crystal  symmetry  lab value  method  result
LaPdAu3  P21/m  -  r²SCAN  lightness in the CIE L*a*b* color space 74; a* 1; yellowness (b*) 0.00; metric chroma C*ab 1
Rb2AgF6  C2/m  -  r²SCAN  electron DOS mass mde 9.8 m0; 300 K effective density of conduction-band states NC 7.7e+20 cm⁻³; gap to the next-higher conduction band in the same spin channel 0.31 eV; mh* 47 m0; m*_DOS,h 19 m0; NV (300 K) 2e+21 cm⁻³
Y2Fe6Co6P7  P-6  -  r²SCAN  minimum cobalt–phosphorus bond distance d_min 2.13 Å; minimum iron–phosphorus bond distance d_min 2.24 Å; minimum yttrium–phosphorus bond distance d_min 2.82 Å
IrY3O7  Cmcm  -  r²SCAN  maximum integrated spin magnetization within an atomic sphere 0.86 μB; energy of the lowest competing magnetic order relative to the lowest altermagnetic order -4.0 meV per magnetic atom
BaNp2F8  C2/m  -  HSE  theoretical bandgap energy 3.83 eV
PbK2GeBr6  R3  -  r2SCAN+rVV10  minimum germanium–bromine bond distance d_min 2.79 Å; minimum lead–bromine bond distance d_min 2.98 Å; minimum potassium–bromine bond distance d_min 3.24 Å
SrLaAgTe3  Pnma  -  r2SCAN+rVV10  theoretical spin-orbit-corrected direct band-gap energy 1.10 eV
InMnYTe3  Pnma  -  r2SCAN+rVV10  5s orbital population per Te atom (occupied states) 1.8; normalized first moment of the occupied Te 5s projected density of states about the VBM -10.93 eV; 5p orbital population per Te atom (occupied states) 4.6; normalized first moment of the occupied Te 5p projected density of states about the VBM -2.44 eV
CrMn2SnN  P4/mmm  -  r²SCAN  3d orbital population per Cr atom (occupied states) 4.9; occupied Cr 3d band centre relative to EF -2.40 eV; 3d orbital population per Mn atom (occupied states) 5.5; occupied Mn 3d band centre relative to EF -3.26 eV; 5s orbital population per Sn atom (occupied states) 1.5; occupied Sn 5s band centre relative to EF -8.37 eV
LaPt2  P6/mmm  -  r²SCAN  DOS(EF) 1.06 per eV per atom
Nb5TaTe12  C2/m  -  r2SCAN+rVV10  minimum tantalum–tellurium bond distance d_min 2.79 Å; minimum niobium–tellurium bond distance d_min 2.80 Å
La4Ir6O19  I23  -  r²SCAN  me* 2.10 m0
Ga5Ag6Mg  C2/m  -  r²SCAN  imaginary part of the dielectric constant due to interband transitions at 0.5 eV 163; imaginary part of the dielectric constant due to interband transitions at 0.75 eV 76; imaginary part of the dielectric constant due to interband transitions at 1 eV 45; imaginary part of the dielectric constant due to interband transitions at 1.25 eV 32; imaginary part of the dielectric constant due to interband transitions at 1.5 eV 24; imaginary part of the dielectric constant due to interband transitions at 2 eV 18
Pd4Ca  I4/m  -  r²SCAN  dNN(Pd–Pd) 2.71 Å; minimum calcium–palladium bond distance d_min 2.85 Å
ZnCdCs2Cl6  Fm-3m  -  r2SCAN+rVV10 shifted to the HSE06 gap  photon energy hν at the 10 per micron onset of direct absorption 5.71 eV; α at 589 nm (direct transitions only) 0.00 per μm; η_max of an ideal 0.5 μm thick solar cell (direct transitions only) 1.0 %
p-dichlorobenzene (C6H4Cl2)  P2_1/c  -  r2SCAN+rVV10  B/G 2.11; speed of longitudinal sound waves 3.29 km/s; transverse wave speed cT 1.77 km/s; average sound velocity 1.98 km/s; TD 256 K; lower limit of lattice thermal conductivity 0.72 W/(m·K)
C3H7MnNO6  Pna21  -  r2SCAN+U+rVV10  shear elastic modulus 12.1 GPa; Young's modulus 32.1 GPa; ν 0.32; theoretical density 2.06 g/cc; incompressibility K 30.0 GPa; elastic anisotropy (universal index) 0.23
NbMo4Ir5  P4/mmm  -  r²SCAN  ε′(633 nm) 3.0; absorptive part ε2 of the complex permittivity for 633 nm light 34
AgSbP2S6  P-1  -  HSE  theoretical smallest direct band-gap energy Eg,dir 2.15 eV; theoretical energy gap including spin-orbit interaction 1.92 eV; theoretical spin-orbit-corrected direct band-gap energy 2.12 eV
Sb4O5Cl2  P21/c  -  r2SCAN+rVV10  average Bader volume per Sb atom 20.1 Å3; average Bader volume per O atom 14.6 Å3; average Bader volume per Cl atom 29.8 Å3
Cd(H2PO4)2·2H2O  P2_1/c  -  r2SCAN+rVV10  effective hole mass parallel to b 4.2 m0; mh* (9° from c) 6.6 m0
Ni3Pd3Sn2  Pmmm  -  r²SCAN  elastic constant C44 83.0 GPa; elastic constant C55 93.4 GPa; elastic constant C66 80.6 GPa
HfSi2O6  C2/c  -  r²SCAN  Hf-site Vzz -11.4 ×10²¹ V/m²; EFG asymmetry (Hf) 0.82; absolute value of eQV_zz/h at the hafnium nucleus 930 MHz; frequency of the uppermost Hf NQR line 185 MHz; Si-site Vzz 2.28 ×10²¹ V/m²; EFG asymmetry (Si) 0.42
SrAuAl  P63/mmc  -  r²SCAN  Fermi-level density of states g(EF) in the presence of SOC 0.57 per eV per atom
Ta3YO9  P2_1/m  -  r²SCAN  elastic constant C11 261 GPa; elastic constant C12 52.1 GPa; elastic constant C13 121 GPa; elastic constant C22 402 GPa; elastic constant C23 32.6 GPa; elastic constant C33 270 GPa
BiAl2As  I-42d  -  r2SCAN+rVV10  elastic constant C11 91.5 GPa; elastic constant C12 44.1 GPa; elastic constant C13 45.2 GPa; elastic constant C33 90.1 GPa; elastic constant C44 45.0 GPa; elastic constant C66 43.8 GPa
FeTlO3  Pnma  Néel temperature 560 K (by magnetic measurements)  r²SCAN  Néel temperature 531 K; MFA critical temperature Tc 719 K; asymptotic Curie temperature -723 K; energy width of the spin-wave spectrum 82 meV; max. magnon speed 29 km/s
Ga3Zn4La  P4/mmm  -  r²SCAN  lightness in the CIE L*a*b* color space 80; a* -2; yellowness (b*) -4; metric chroma C*ab 4
HfGaBiO5  C2/c  -  r2SCAN shifted to the HSE06 gap  RI at 589 nm (23° from the c axis) 2.19; refractive index n along [010] at λ = 589 nm 2.26; principal refractive index at 589 nm (47° from a) 2.27
Ag3SrGe2  C2/m  -  r²SCAN  DOS(EF) 0.47 per eV per atom
ZnGe2F6  C2/c  -  r2SCAN+rVV10  minimum germanium–fluorine bond distance d_min 1.80 Å; minimum zinc–fluorine bond distance d_min 1.96 Å
Pt8PdB5  C2/m  -  r²SCAN  bare plasma frequency ωpl 3.71 eV; square root of the mean-square Fermi velocity 6.15 ×10⁵ m/s; λ × ρ0 23.7 ×10⁻¹⁶ Ω m²; ωp,min 3.27 eV; maximum plasma frequency 4.07 eV; ρλ along the most favorable axis 21.3 ×10⁻¹⁶ Ω m²